{"compound": "monazite EuPO4", "lab value": "shear modulus 62 GPa (polycrystal), Young's modulus 162 GPa (monazite)", "method": "revPBE", "G (polycrystalline average) [GPa]": 39.8, "E (polycrystalline average) [GPa]": 102, "Poisson's ratio (polycrystalline average)": 0.283, "elastic stiffness coefficient c11 [GPa]": 174, "elastic stiffness coefficient c12 [GPa]": 49.6, "elastic stiffness coefficient c13 [GPa]": 58.4}
{"compound": "cubic magnesium silicide Mg2Si", "space_group": "Fm-3m", "lab value": "static permittivity 18.8", "method": "BLYP", "total (electronic + ionic) dielectric constant": 25.7}
{"compound": "inverse spinel NiFe2O4", "space_group": "Imma", "lab value": "NiFe2O4 (spinel, Fd-3m): highest zone-centre phonon 700 cm⁻¹ (powder, Raman)", "method": "vdW-DF-cx", "remark": "without LO-TO splitting", "top zone-centre optical mode [cm-1]": 615}
{"compound": "C54 TiSi2", "space_group": "Fddd", "lab value": "shear modulus 115 GPa, Young's modulus 255.6 GPa (orthorhombic), Poisson's ratio 0.24", "method": "r²SCAN+D4", "G (polycrystalline average) [GPa]": 125, "E (polycrystalline average) [GPa]": 296, "Poisson's ratio (polycrystalline average)": 0.179, "elastic stiffness coefficient c11 [GPa]": 349, "elastic stiffness coefficient c12 [GPa]": 23.1, "elastic stiffness coefficient c13 [GPa]": 88.0}
{"compound": "cubic intermetallic Fe2MnGa", "space_group": "Fm-3m", "method": "r²SCAN+D4", "calculated VBM–CBM gap [eV]": 0.00}
{"compound": "tetragonal Eu2ZnGe2OS6", "space_group": "P-421m", "method": "LDA", "site-resolved spin magnetic moment of Eu [μ_B]": 6.64}
{"compound": "tetragonal rubidium copper titanium sulfide Rb2Cu2TiS4", "space_group": "P42/mcm", "system": "r2SCAN-optimized structure", "method": "TASK", "calculated smallest direct band-gap energy Eg,dir [eV]": 2.40}
{"compound": "AuSe", "space_group": "C2/m", "lab value": "formation enthalpy -7.9 kJ/mol (monoclinic, 298 K)", "method": "r²SCAN, corrected for spin-orbit coupling", "heat of formation [eV atom⁻¹]": -0.13}
{"compound": "ilmenite NiTiO3", "space_group": "R-3", "method": "PBEsol+U", "remark": "of the electrons alone, at long wavelengths, on the crystal relaxed again in that, with a U of 6.2 eV on Ni", "refraction index": 2.44, "birefringence Δn": 0.193}
{"compound": "Heusler Co2TiAl", "lab value": "a = 5.847 Å", "method": "revPBE", "a [angstrom]": 5.866}
{"compound": "Ag2MoI4O14", "space_group": "C2/c", "method": "r²SCAN+rVV10", "heat of formation [eV atom⁻¹]": -0.68}
{"compound": "rhombohedral Ce15B8N25", "space_group": "R-3c", "method": "HSE06", "calculated smallest direct band-gap energy Eg,dir [eV]": 0.58}
{"compound": "trigonal Se", "lab value": "a = 4.366, c = 4.954 Å (gray hexagonal)", "method": "LDA", "a [angstrom]": 3.945, "unit cell dimension c [angstrom]": 5.121}
{"compound": "hexagonal BiTeCl", "space_group": "P63mc", "system": "geometry from r2SCAN plus rVV10 nonlocal correlation", "lab value": "band gap 0.7 eV (polar hexagonal layered, optical spectroscopy)", "method": "HSE06 with spin-orbit coupling", "calculated VBM–CBM gap [eV]": 0.77}
{"compound": "orthorhombic rhenium oxide Re2O7", "space_group": "P212121", "lab value": "formation enthalpy -1243.5 kJ/mol, or -1.432 eV/atom (298 K)", "method": "PBE", "remark": "it relaxed far from the starting structure", "heat of formation [eV atom⁻¹]": -1.56}
{"compound": "orthorhombic Rb(H2SeO3)(HSeO3)", "space_group": "P212121", "lab value": "optical gap 4.84 eV (single crystal, 293 K, optical absorption edge)", "method": "HSE06+D3", "calculated smallest direct band-gap energy Eg,dir [eV]": 5.80}
{"compound": "rhombohedral RbClO3", "space_group": "R3m", "lab value": "volume 17.51 Å³/atom (diffraction)", "method": "BEEF-vdW", "cell volume per atom [Å³/atom]": 19.7}
{"compound": "orthorhombic cesium dysprosium zinc telluride CsDyZnTe3", "space_group": "Cmcm", "lab value": "volume 35.46 Å³/atom (153 K, diffraction)", "method": "B3LYP", "cell volume per atom [Å³/atom]": 39.6}
{"compound": "monoclinic Pr2Te4O11", "space_group": "C2/c", "lab value": "volume 14.89 Å³/atom (diffraction)", "method": "r²SCAN0", "cell volume per atom [Å³/atom]": 15.5}
{"compound": "rock-salt YSb", "space_group": "Fm-3m", "method": "revPBE+D3", "G (polycrystalline average) [GPa]": 39.1, "E (polycrystalline average) [GPa]": 98.1, "Poisson's ratio (polycrystalline average)": 0.254, "elastic stiffness coefficient c11 [GPa]": 175, "elastic stiffness coefficient c12 [GPa]": 12.2, "elastic stiffness coefficient c13 [GPa]": 12.2}
{"compound": "B1 SrSe", "method": "revPBE+D3", "elastic stiffness coefficient c33 [GPa]": 111, "elastic stiffness coefficient c44 [GPa]": 20.3, "elastic stiffness coefficient c66 [GPa]": 20.3}
{"compound": "cubic praseodymium iron phosphide PrFe4P12", "space_group": "Im-3", "method": "vdW-DF3-opt2", "elastic stiffness coefficient c33 [GPa]": 333, "elastic stiffness coefficient c44 [GPa]": 116, "elastic stiffness coefficient c66 [GPa]": 116}
{"compound": "cubic RbBH4", "space_group": "F-43m", "method": "rev-vdW-DF2", "a [angstrom]": 6.891}
{"compound": "orthorhombic cesium mercury sulfide Cs2Hg3S4", "space_group": "Ibam", "system": "geometry from r2SCAN plus rVV10 nonlocal correlation", "lab value": "band gap 2.81 eV (direct)", "method": "DD-RSH-CAM with spin-orbit coupling", "calculated VBM–CBM gap [eV]": 3.55}